crystal; space group; case; theory; result; measured
cubic SrTiO3; Pm-3m; at 5 GPa; GGA-PBE; volume 11.9 Å³/atom; SrTiO3 (Pm-3m) at ambient pressure: volume = 11.91 Å³/atom (diffraction)
NbW6; C2/m; +1% biaxial strain in the (001) plane; GGA-PBE; "density of states within about 0.2 eV of the Fermi level 0.381 states/eV per atom; energy relative to the unstrained cell 4.551 meV/atom; mean in-plane stress, positive in tension 4.688 GPa"; -